Computed values

Ga1 Pd1 Zr2 (P4/mmm), (110) surface, 8.5 Å thick
functional: v2-sregTM
electron work function: 3.87 eV

In4SiGeS2Te4 (Amm2)
functional: TM
calculated band gap: 0.00 eV

Ca1 In1 Pd1 (P31m)
functional: optB88-vdW
mean density of states in a window of roughly ±0.4 eV centred on EF: 0.505 states/eV per atom

BaH2SiP4O14 (P-1), Ge substituting for P (site 2 of 2), 1 in 8
functional: DFT-r2SCAN
ΔE_sub: 5.20 eV

In3Sn (P4/mmm), neutral In vacancy (site 1 of 2), 32-atom cell
functional: DFT-HSE06
remark: doubtful
mean density of states in a window of roughly ±0.4 eV centred on EF: 0.440 states/eV per atom

CoPt3Se8 (R-3m)
functional: r2SCAN+rVV10
E_form: -0.39 eV atom⁻¹

Y3AsS2 (Immm), (100) surface, 3.9 Å film
functional: DFT-HSE06
remark: doubtful: it includes the strain energy of another functional's geometry
surface energy per unit area: 1.15 J m-2

Au1 Ca1 La1 Sn1 (F-43m)
functional: DFT-r2SCAN
lattice constant a: 7.636 Å

NiSn4 (P4/nbm), Al substituting for Sn, 12.5% Al
functional: PBEsol+DMFT
long-time d-shell moment in the paramagnet (maximum over sites): 0.048 Bohr magnetons
highest instantaneous on-site magnetic moment of the d electrons: 0.959 Bohr magnetons

SrRuCuO5 (C2/c)
functional: optPBE-vdW
mean density of states in a window of roughly ±0.4 eV centred on EF: 0.675 states/eV per atom

alpha-titanium (P6₃/mmc)
functional: SevenNet-l3i5 (machine-learned potential)
mean atomic volume: 17.4 Å³ per atom
measured: volume 17.66 Å³/atom (diffraction)

Al5 Co1 Cu2 Ni2 (P4mm)
functional: DFT-PBEsol
calculated band gap: 0.00 eV

As1 Br2 I1 Zn3 (Pm), I_Br (q = 0) defect (2-fold site), 28-atom supercell, referenced to the pure elements
functional: DFT-PBEsol
formation energy E_f: 0.40 eV

Au1 I6 Tl1 (C2/m), (110) surface, 12.9 Å thick
functional: DFT-r2SCAN
mean NN distance: 2.830 Å
film thickness measured between the outermost atomic centers: 12.58 Å
closest atom–atom distance: 2.571 Å

Al1 Au1 Hf1 Ni1 (P-3m1), Zr_Hf defect, 1 of 8 replaced
functional: DFT-PBEsol
mean density of states in a window of roughly ±0.4 eV centred on EF: 0.453 states/eV per atom

Se6 Sn1 V1 Zr1 (Cm), two-dimensional (2D) nanosheet, 2L
functional: rVV10
mean density of states in a window of roughly ±0.2 eV centred on EF: 0.471 states/eV per atom
maximum local spin moment: 1.151 Bohr magnetons

Ag2 La1 Zn1 (R-3m)
functional: r2SCAN+D4
calculated band gap: 0.00 eV

Cs5 K1 S6 (Amm2)
functional: DFT-r2SCAN
electron effective mass: 0.58 m_e

La2 O2 Pd1 (I4/mmm), (101) surface, 11.3 Å thick
functional: DFT-HSE06
remark: doubtful: the gap is so narrow that the bands may be crossed or inverted
calculated band gap: 0.03 eV

Ac1 H1 O2 (P2₁/m), (100) surface, 8.7 Å thick
functional: r2SCAN+D3(BJ)-ATM
calculated min. direct gap: 3.725 eV

Au1 Mg4 Pd2 Rh1 (R-3m)
functional: DFT-PBEsol
remark: without LO-TO splitting
highest phonon wavenumber at q = 0 (without LO–TO splitting): 301 1/cm

B2 N1 P1 (Pmn2₁)
functional: DFT-HSE06
mean atomic volume: 8.5 Å³ per atom

NbO (Pm-3m), F substituting for O, 1 in 12
functional: DFT-HSE06
ΔE_sub: 1.99 eV

Br2 Cl4 Fr2 Po1 (I4/mmm), (100) surface, 7.7 Å thick
functional: DFT-r2SCAN
surface energy per unit area: 0.10 J m-2